First-principles data

At the r2SCAN+rVV10 level, K2ZnTe2 (P42/mcm) shows a theoretical E$_{gap}$ of 2.11 eV. As measured, K2ZnTe2 (Ibam) has a band gap of 3.0 eV (powder, optical).
According to an optimally tuned hybrid (PBE-based), Mg$_{12}$TeS$_{11}$ (P2$_1$/m) has a tuned short-range exact-exchange mixing parameter of 38.5 % and a quadratic spread of the Wannier function used to tune the functional of 2.72 Å².
According to DFT-r2SCAN, Sc3Mn3Al7Si5 (P63/mmc) has a maximum magnetic moment on an individual atom of 0.58 Bohr magnetons, a saturation magnetisation μ_0M_s of 0.00 T, a magnitude of the spin polarisation of the Fermi-level density of states of 0.00 % and a lowest energy among non-FM spin configurations, referenced to FM of -6 meV per magnetic atom.
At the DFT-r2SCAN level, the (11$\bar{2}$0) face of LaCo$_2$Al$_9$ (P6/mmm) (no spin) shows a work function of 4.14 eV.
According to DFT-r2SCAN, CrSeS (Imma) has a ΔE$_f$ of -0.67 eV atom⁻¹.
At the r2SCAN+rVV10 level, HgW$_7$F$_{48}$ (Pm) shows a net magnetization of 0.00 Bohr magnetons per atom.
At the r2SCAN+rVV10 level, the (10-1) surface of Co2SnAs (P21/c) shows a γ$_{surf}$ of 1.60 J/m2.
According to an estimate of Ce³⁺'s light (PBEsol ΔSCF and a learned potential's force constants, scaled to measurement), Y$_2$Be$_2$SiO$_7$ (P$\bar{4}$2$_1$m) has a predicted energy of the 5d–4f luminescence of Ce³⁺ of 3.12 eV.